Mn₂VGa in No. 225 by GGA-PBEsol -> net magnetization 0.5 μB per atom; vs lab value: net moment 0.47 μB/atom (at 5 K, on a polycrystal)
TlInO₂ in No. 122 by r²SCAN -> net magnetization 0.0 μB per atom
P2O5 in Pnma by r²SCAN+rVV10 -> net magnetization 0.0 μB per atom
IrTeF₇ in No. 11 by r²SCAN+rVV10 -> net magnetization 0.0 μB per atom